Simulation summary

Na4BaO3 in R3 by r²SCAN → calculated electronic band gap 3.04 eV
LuRhPo in F4̄3m by r2SCAN+rVV10 → calculated electronic band gap 0.00 eV
Cd₂As₂O₇ in Fd3̄m by r²SCAN → calculated electronic band gap 0.00 eV
anti-Ruddlesden-Popper Ba₄Bi₂O by HSE06 → calculated electronic band gap 1.05 eV
Pb₃I₄Br₂ in R3̄m by HSE06 → calculated electronic band gap 2.91 eV
Be₂P₂Se₆ in P1̄ by HSE06+D3 → calculated electronic band gap 1.73 eV
1T-ZrS₂ by rev-vdW-DF2 → calculated electronic band gap 0.76 eV [experiment: band gap 1.7 eV (1T)]
LaTa₆Ru₃ in P4/mmm by r²SCAN → calculated electronic band gap 0.00 eV
MgSeO3 in R-3 by HSE06+D3 → calculated electronic band gap 5.61 eV
β-Ag₂CdI₄ in I4̄ by HSE06 → calculated electronic band gap 2.86 eV
Ca₃PF₃ in Pm3̄m by HSE06 → calculated electronic band gap 3.42 eV
Bi₃ReO₈ in I2₁3 by r²SCAN → calculated electronic band gap 3.06 eV
CsLaTe₂ in R3̄m by HSE06 → calculated electronic band gap 2.21 eV
Th3Pt4Cu4 in Immm by r²SCAN → calculated electronic band gap 0.00 eV
lucabindiite (KAs₄O₆Cl) by HSE06 → calculated electronic band gap 4.67 eV
LaYO₂Br₂ in P4mm by r²SCAN → calculated electronic band gap 4.40 eV
FeO2 in P42/mnm by r²SCAN → calculated electronic band gap 0.95 eV
PbFCl-type CaBrF in P4/nmm by DD-r2SCANH with spin-orbit coupling → calculated electronic band gap 8.02 eV
CsHf₃SnSb₄ in P6/mmm by r2SCAN+rVV10 → calculated electronic band gap 0.00 eV
ScNbN₂ in P6₃/mmc by PBE → calculated electronic band gap 0.00 eV
PbAlF₇ in Imma by r²SCAN → calculated electronic band gap 4.11 eV
brucite-type Zn(OH)₂ by HSE06 → calculated electronic band gap 4.56 eV
LaBiCl₆ in P6̄ by HSE06 → calculated electronic band gap 4.30 eV
Cu₅TeCl₃ in R3m by HSE06 → calculated electronic band gap 1.34 eV
Ba2Pd2In in C2/c by r²SCAN → calculated electronic band gap 0.00 eV
La₂ON in P4/mmm by r²SCAN → calculated electronic band gap 0.00 eV
Er₃Ni₂Bi₃ in Imm2 by r²SCAN (remark: 4f levels left out) → calculated electronic band gap 0.00 eV
CsAlSiO₄ in F4̄3m by DD-r2SCANH with spin-orbit coupling → calculated electronic band gap 8.93 eV
NaNiGe in P4/nmm by r2SCAN+rVV10 → calculated electronic band gap 0.00 eV
GaAlO₃ in Pna2₁ by r²SCAN → calculated electronic band gap 4.36 eV [experiment: GaAlO3 (alloy, R-3c): band gap 6.45 eV (film, XPS energy-loss onset)]
AcThN₂ in R3̄m by r²SCAN → calculated electronic band gap 0.00 eV
ZnAl₂Te₄ in Pmn2₁ by PBEsol → calculated electronic band gap 1.40 eV